DFT results

## titanium oxide (Ti6O) (space group P-31m, No. 162), [11-20] axis strained uniaxially by -1%
GGA-PBEsol results
volume: 14.8 Å³ per atom
experiment: unstrained Ti6O (P-31m): volume 15.43 Å³/atom (diffraction)

## P1 Si1 (space group R-3m, No. 166), at 4.5 GPa
PBEsol+D3(BJ) results
volume: 17.4 Å³ per atom
experiment: P1 Si1 (Cmc21) at ambient pressure: volume 20.64 Å³/atom (293 K, diffraction)

## ordered InP0.5Sb0.5 (space group I-42d, No. 122)
optB88-vdW results
volume: 31.5 Å³ per atom

## Ag2Cu2TiTe4 (space group I-42m)
r2SCAN+SOC results
volume: 26.6 Å³ per atom

## Rb3CdH5 (space group I4/mcm)
r²SCAN results
volume: 21.4 Å³ per atom

## Ag1 Au3 Br3 I1 (space group Cm, No. 8)
HSE06 results
volume: 38.8 Å³ per atom

## SnSi4C3Ge2 (space group Cm)
HSE12 results
volume: 14.9 Å³ per atom

## chalcopyrite-type ZnSnSb2
HSE06 results
volume: 31.7 Å³ per atom

## I1 Mg1 Sb1 Se2 (space group C2/m, No. 12), [100] axis strained uniaxially by -1.6%
r²SCAN results
volume: 28.2 Å³ per atom

## tantalum hafnium vanadium nitride (TaHfV2N4) (space group Pmm2, No. 25)
HSE12s results
volume: 9.8 Å³ per atom

## HfMg5 (space group P2/m)
MACE-MPA-0 (machine-learned potential) results
volume: 22.3 Å³ per atom

## scandium bismuth oxide (ScBiO3) (space group Cc, No. 9)
r²SCAN results
volume: 13.8 Å³ per atom
experiment: ScBiO3 (C2): volume 13.73 Å³/atom (diffraction)

## tungsten hafnium molybdenum sulfide (WHfMo2S8) (space group P-6m2, No. 187)
GFN1-xTB (tight binding) results
remark: doubtful: it relaxed to a cell whose proportions differ from the given one's by over 8%
volume: 18.4 Å³ per atom

## calcium cadmium oxide (Ca2CdO3) (space group Immm, No. 71)
MACE-MPA-0 (machine-learned potential) results
volume: 13.9 Å³ per atom

## Cd-Zn-Ga compound CdZn2Ga (space group P4/mmm, No. 123)
GGA-PBEsol results
volume: 17.0 Å³ per atom

## elpasolite-type Cs2NaAlF6, -1% (001) biaxial strain
r²SCAN results
volume: 15.8 Å³ per atom
experiment: unstrained Cs2NaAlF6 (R-3m): volume 16.42 Å³/atom (diffraction)

## zinc silicide (ZnSi) (space group Pnma, No. 62)
PET-OMat-S (machine-learned potential) results
volume: 17.0 Å³ per atom

## B2 N1 P1 (space group Amm2, No. 38)
vdW-DF3-opt2 results
volume: 12.2 Å³ per atom

## barium magnesium oxide (BaMg2O3) (space group Immm, No. 71)
PET-OMat-S (machine-learned potential) results
volume: 13.7 Å³ per atom

## Rh-Pt compound RhPt3 (space group Pmmm, No. 47)
r²SCAN results
volume: 14.9 Å³ per atom

## platinum germanide (Pt4Ge) (space group Cmmm, No. 65)
HSE06 results
volume: 16.0 Å³ per atom

## lithium silver oxide (Li7AgO4) (space group P-43m, No. 215)
GGA-PBEsol results
volume: 9.2 Å³ per atom

## lutetium titanium oxide (Lu2TiO5) (space group C2/c, No. 15)
GGA-PBEsol results
volume: 12.4 Å³ per atom

## Zr2Rh6B (space group Fm-3m)
r2SCAN+D3(BJ) results
volume: 14.1 Å³ per atom

## Mo-Cu-Ni compound MoCuNi2 (space group I4/mmm, No. 139)
PET-OMat-S (machine-learned potential) results
volume: 12.1 Å³ per atom

## potassium chloride (KCl) (space group P6_3/mmc, No. 194)
HSE06 results
volume: 39.3 Å³ per atom
experiment: KCl (Fm-3m): volume 31.08 Å³/atom (298 K, diffraction)

## HgBe3S3Se (space group R3m), -1% uniaxial strain along [11-20]
PET-MAD-S 1.6+D3(BJ) (machine-learned potential) results
volume: 17.2 Å³ per atom

## indium gallium aluminum antimonide (In2Ga2AlSb5) (space group Imm2, No. 44)
r²SCAN results
volume: 31.4 Å³ per atom

## strontium lanthanum ruthenium germanide (SrLaRu2Ge2) (space group P4mm, No. 99)
LAK results
volume: 23.6 Å³ per atom

## tantalum tungsten silicide (Ta2WSi6) (space group C222, No. 21)
HSE06 results
volume: 14.0 Å³ per atom

## barium zinc oxide (BaZnO2) (space group P3_121, No. 152), [1-100] axis strained uniaxially by -1%
GGA-PBEsol results
volume: 16.4 Å³ per atom
experiment: unstrained BaZnO2 (P3121): volume 17.00 Å³/atom (diffraction)

## MgZr4Cu (space group P4/mmm)
BEEF-vdW results
volume: 21.4 Å³ per atom